Simulation summary

- K2MgCdP2 (Ibam), start: r²SCAN: G0W0 from r2SCAN minimum direct G0W0 band gap (r2SCAN starting point) 2.21 eV, r2SCAN-based G0W0 direct–fundamental gap difference 0.02 eV
- orthorhombic Ga(NH3)F3 (Aem2): at 532 nm, r2SCAN carried to HSE06's gap by Miller's rule co-polarized second-harmonic d coefficient at 532 nm along the optimal direction 0.47 pm/V, powder d_eff (λ = 532 nm) 0.39 pm/V, NLO FOM d²/n³ (phase-matched, 532 nm) 0.00 pm²/V², max. d_eff (phase-matched, λ = 532 nm) 0.00 pm/V
- Lu6Be5F28 (I-4m2): r²SCAN volume per atom 14 A^3/atom
- hexagonal CaAgAs (P-62m): r²SCAN volume per atom 21 A^3/atom [measured: volume = 21.32 Å³/atom (diffraction)]
- CsCuCdS2 (I-4m2): r2SCAN+rVV10 ΔH_f -0.8 eV/atom
- tetragonal rubidium calcium tantalate (P4/mmm): HSE computed bandgap energy 3.7 eV
- BaSbS2I (Cmcm): r²SCAN ΔH_f -1.3 eV/atom
- tetragonal thallium borohydride (P4/nmm): an optimally tuned hybrid (PBE-based) tuned short-range Hartree–Fock exchange fraction 39.4 %, WF spread Ω for the orbital used to tune the hybrid 1.17 Å²
- trigonal Hf(TeO3)2 (P3): LDA crystal density 6.98 g/cm³
- LiPO3 (Cc): r2SCAN+rVV10 lowest zone-center optical phonon frequency 102 cm^-1, highest Γ-point phonon frequency including LO–TO splitting 1346 cm^-1
- monoclinic NbMoSeS2 (P21/m), compare: mixture: GGA-PBEsol V_0 (PBEsol) 17.60 A^3/atom, PBEsol formation energy -0.942 eV/atom
- rhombohedral ordered Hf0.8Ti0.2N (R-3m): r2SCAN+rVV10 net magnetization 0.0 μ_B/atom
- rhombohedral LiSnBr3 (R3c): GGA-PBEsol volume per atom 28 A^3/atom
- hexagonal DyIr3B2 (P6/mmm): r²SCAN bulk resistivity at room temperature 50 micro-ohm cm
- orthorhombic CaSi2H4I2 (Fmm2): G0W0 from r2SCAN (with r2SCAN's spin-orbit coupling added) computed minimum direct band gap (G0W0+SOC) 4.83 eV, smallest vertical gap minus band gap by single-shot GW including spin-orbit effects 0.42 eV
- double perovskite La2MgZrO6: r²SCAN clamped-ion dielectric permittivity ε(∞) 4.39, lowest zone-center optical phonon frequency 87 cm^-1, highest Γ-point phonon frequency including LO–TO splitting 678 cm^-1, mean polar phonon frequency 175 cm^-1